Simulation summary

According to evGW@r2SCAN, CsYHgBr6 [P312] (at 2 GPa) has a computed band gap E_g of 4.56 eV.
At the r2SCAN+D3(BJ) level, the gallium aluminum nitride GaAl3N4 [R-3m, No. 166] (+0.75% uniaxial deformation along [1-100]) shows a computed band gap E_g of 3.77 eV. As measured, Al0.75Ga0.25N (alloy, wurtzite, P63mc) has a band gap of 5.25 eV (film, 300 K, deep-UV photoluminescence).
According to DD-r2SCANH+SOC, ZnGa2SiN4 [I-42m, No. 121] has a computed band gap E_g of 4.53 eV.
At the PBEsol level, the barium gold aluminum oxide Ba2AuAlO4 [P4/mmm, No. 123] shows a computed band gap E_g of 1.85 eV.
According to HSE06, W4SeTe7 [Cm, No. 8] (+1.6% uniaxial deformation along [001]) has a computed band gap E_g of 1.11 eV.
At the HSE06 level, InAl3As2SbP [Pm, No. 6] (at the lattice parameters of InGa3As2SbP) shows a computed band gap E_g of 1.23 eV.
At the HISS level, Ta2GeSi3 [P4/nmm] shows a computed band gap E_g of 0.00 eV. In experiments on TaGe0.5Si1.5 (alloy), the band gap is 0 eV (metallic, no gap).
At the HISS level, RhCd2Zn3 [P4/mmm] shows a computed band gap E_g of 0.00 eV.